First-principles data

[HSE06 hybrid DFT] H4MnAs3NS6 (space group R3, rhombohedral), N-site P (P_N), sublattice concentration 1/4: calculated widest gap near the Fermi level = 2.844 eV, calculated gap between filled and empty levels = 2.844 eV, net spin moment of the cell = 20 μB, largest spin moment on one atom = 4.534 μB; vs experiment: undoped H4MnAs3NS6 (R3): band gap 2.08 eV (optical absorption edge)
[HSEsol] Y2TiInN (space group P4/mmm): largest spin moment on one atom = 1.008 μB